Task: estimate the DFT (PBEsol) result for Ta2Os (P-3m1).
Answer: cell volume per atom 16.2 Å³/atom

Task: estimate the r2SCAN meta-GGA result for ordered Cd0.2Hg0.6Mg0.2Te (R3m) (P = 6 GPa).
Answer: cell volume per atom 31.3 Å³/atom

Q: What does DFT (PBEsol) give for CrNi3 (Pmmm)?
A: The cell volume per atom is 10.5 Å³/atom.

Task: estimate the HSE06 hybrid DFT result for Cu3Au-type ScIr3 (P = 2 GPa).
Answer: cell volume per atom 14.8 Å³/atom

Q: What does DFT (PBEsol) give for Zn4InPbSi2As8 (Amm2) (+2% uniaxial deformation along [010])?
A: The cell volume per atom is 23.5 Å³/atom.

Task: estimate the PET-MAD-S 1.6 (machine-learned potential) result for In4Ga2AlP7 (R3m).
Answer: cell volume per atom 23.4 Å³/atom

Q: What does MACE-MPA-0 (machine-learned potential) give for Ti5WRu4 (P4/mmm)?
A: The cell volume per atom is 14.8 Å³/atom.

Task: estimate the r2SCAN+SOC result for Ba2Ga3Al4Ge (P-4m2) (+3% (001) biaxial strain).
Answer: cell volume per atom 23.7 Å³/atom

Task: estimate the PET-MAD-S 1.6 (machine-learned potential) result for Ta7Co6 mu phase.
Answer: cell volume per atom 14.1 Å³/atom

Q: What does DFT (PBEsol) give for Ta2Ir5Mn (Amm2)?
A: The cell volume per atom is 14.4 Å³/atom.

Q: What does SG4 give for Nb6Ni3Pt (Amm2) (P = 8 GPa)?
A: The cell volume per atom is 14.5 Å³/atom.

Task: estimate the r2SCAN meta-GGA result for Ba2AuO2I (R-3m).
Answer: cell volume per atom 28.8 Å³/atom

Q: What does r2SCAN+D3(BJ) give for C6H14N4O4S2 (P-1) (P = 0.5 GPa)?
A: The cell volume per atom is 9.6 Å³/atom.
Experimentally, C6H14N4O4S2 (P-1) at ambient pressure has a volume of 10.37 Å³/atom (100 K, diffraction).

Task: estimate the HSE06 hybrid DFT result for ordered Cd0.25Hg0.75Te (I-42m) (-1% (100) biaxial strain).
Answer: cell volume per atom 35.0 Å³/atom

Task: estimate the MACE-MPA-0 (machine-learned potential) result for LiTaO2 (P63/mmc).
Answer: cell volume per atom 9.9 Å³/atom

Task: estimate the DFT (PBEsol) result for ordered RbK0.5Na0.5CuSb (Pm) (remark: doubtful: it relaxed to a cell whose proportions differ from the given one's by over 8%).
Answer: cell volume per atom 31.6 Å³/atom

Q: What does DFT (PBEsol) give for Ti8Si2C3N (Cm)?
A: The cell volume per atom is 12.3 Å³/atom.

Task: estimate the r2SCAN meta-GGA result for MgC2 (I4/mmm).
Answer: cell volume per atom 12.1 Å³/atom

Task: estimate the r2SCAN meta-GGA result for ordered MgZn0.75Cd0.25LaIn (P-43m).
Answer: cell volume per atom 25.0 Å³/atom

Task: estimate the DFT (PBEsol) result for RuNi2Al3 (P-3m1) (+1.5% (11-20) biaxial strain).
Answer: cell volume per atom 12.5 Å³/atom

Task: estimate the PET-OMat-S (machine-learned potential) result for Rb2FeF5 (P4/mmm).
Answer: cell volume per atom 20.3 Å³/atom
Measurements on Rb2FeF5 (Pnma) find a volume of 16.48 Å³/atom (diffraction).

Q: What does r2SCAN+D3(BJ) give for α-tungsten hexachloride (P = 1.5 GPa)?
A: The cell volume per atom is 23.3 Å³/atom.
Measurements on WCl6 (R-3) at ambient pressure find a volume of 25.50 Å³/atom (diffraction).

Q: What does PET-OMat-S (machine-learned potential) give for MnPd4 (P-1)?
A: The cell volume per atom is 15.2 Å³/atom.

Task: estimate the PET-OMat-S (machine-learned potential) result for PrAgAl3 (I4mm) (+0.75% (100) biaxial strain).
Answer: cell volume per atom 21.0 Å³/atom